PET-MAD-S 1.6 (machine-learned potential) predicts that ordered Zn0.5Cd0.5Se0.25Te0.75 (No. 160) has a VRH shear modulus G of 18.04 GPa, a Young's modulus E in the Hill approximation of 47.60 GPa, a single-crystal elastic constant C11 of 71.85 GPa, a single-crystal elastic constant C12 of 30.04 GPa, a single-crystal elastic constant C13 of 27.83 GPa and a single-crystal elastic constant C33 of 81.24 GPa.
MACE-MPA-0 (machine-learned potential) predicts that Pt2Co2SiGe3 (Pm) has a VRH shear modulus G of 65.13 GPa and a Young's modulus E in the Hill approximation of 171.5 GPa.
GFN1-xTB (tight binding) predicts that ordered In0.75Ga0.25P (No. 160) ([0001] axis strained uniaxially by +3%) has a total energy per atom referenced to zero strain of 6.959 meV per atom and a uniaxial tensile stress (negative in compression) of 2.980 GPa.
As measured, Al2Cu (I4/mcm) at ambient pressure has a volume of 14.96 Å³/atom (diffraction). EAM (force field) predicts that theta-Al2Cu (under an applied pressure of 6 GPa) has a volume per atom of 14 Å3/atom.
r²SCAN+SOC predicts that YIr5 (No. 191) has a near-Fermi-level density of states (DOS, window half-width ≈ 0.2 eV) of 1.135 states/eV per atom.
LAK predicts that trigonal Se (P3121) has a lowest ω_opt(Γ) (< 0 if imaginary) of 86.95 cm⁻¹.
GFN1-xTB (tight binding) predicts that Si3C2 (Imm2) (at 10 GPa) has a volume per atom of 12 Å3/atom.
PET-OMat-S (machine-learned potential) predicts that CoNi3Ge2Si2 (No. 25) (remark: doubtful) has a VRH shear modulus G of 49.00 GPa, a Young's modulus E in the Hill approximation of 133.3 GPa, a Poisson's ratio (Voigt–Reuss–Hill average) of 0.360, an aggregate compressional wave velocity VP of 5.520 km/s, a polycrystalline shear wave velocity of 2.583 km/s and a θD from elastic constants of 374.7 K.
PET-OMAD-S (machine-learned potential) gives ordered Ga0.125Al0.875As (No. 12) ([100] axis strained uniaxially by -1.5%) a volume per atom of 18 Å3/atom.
PBEsol+U predicts that cadmium ferrite (CdFe2O4) (No. 141) (+2% isotropic strain within the (001) plane) has a maximum atom-resolved spin moment of 3.944 μ_B.
PBEsol predicts that MgGeNP (No. 156) ([11-20] axis strained uniaxially by +1%) has an a-axis length of 3.559 Å, a lattice constant c of 6.095 Å, a crystal density of 3.503 g/cm³, an average nearest-neighbour interatomic distance of 2.019 Å, a shortest P nearest-neighbour distance of 2.333 Å and a d_max from P to its first coordination shell of 2.341 Å.
PBEsol gives Ag2Mg2CS (No. 99) a formation energy of 0.1 eV/atom.
LDA gives perovskite MgGeO3 (Pnma) (+0.5% biaxial strain in the (001) plane) (remark: doubtful) a harmonic mean of the directional hole effective masses of 1.752 m₀.
PBE gives IrAl5Cu (No. 187) (+4.5% isotropic strain within the (0001) plane) an a-axis length of 3.007 Å, a lattice constant c of 28.60 Å, a crystal density of 5.793 g/cm³, an average nearest-neighbour interatomic distance of 2.629 Å, a shortest Al nearest-neighbour distance of 2.567 Å and a d_max from Al to its first coordination shell of 3.007 Å.
LDA gives Mo3SnTe8 (No. 187) a near-Fermi-level density of states (DOS, window half-width ≈ 0.4 eV) of 0.230 states/eV per atom.
r²SCAN gives P2MnFeO6 (No. 160) a total magnetic moment per atom of 0.0 μB per atom.
LDA predicts that RuCo3Si4 (No. 146) (+1.5% isotropic strain within the (0001) plane) has a total magnetic moment per atom of 0.0 μB per atom.
PBE predicts that ordered Ge2.5Si0.5N4 (No. 82) (remark: doubtful: it includes the strain energy of another functional's geometry) has a formation energy of -0.1 eV/atom.
PW91 predicts that Hf3Ni2Si3 (No. 63) has a near-Fermi-level density of states (DOS, window half-width ≈ 0.4 eV) of 0.489 states/eV per atom.
PET-MAD-S 1.6 (machine-learned potential) gives ordered Ga0.6Al0.4Sb0.4As0.6 (No. 44) (remark: without LO-TO splitting) a highest phonon wavenumber at q = 0 (without LO–TO splitting) of 359 cm⁻¹.
mBJ gives ordered Mg0.5Cd0.25Zn0.25S (No. 121) a CBM effective mass of 0.30 m₀.
PBE predicts that ordered Hf0.5Ti0.5SiC2 (No. 156) (+3% isotropic strain within the (0001) plane) has a computed lowest direct bandgap of 1.165 eV.
PBEsol gives ordered PbZr0.5Ti0.5O3 (No. 123) an a-axis length of 4.055 Å, a lattice constant c of 8.024 Å, a crystal density of 8.176 g/cm³, an average nearest-neighbour interatomic distance of 2.140 Å, a shortest O nearest-neighbour distance of 1.905 Å and a d_max from O to its first coordination shell of 2.107 Å.
PET-OMat-S (machine-learned potential) predicts that Hf2TiN3 (No. 139) has a formation energy of -1.8 eV/atom.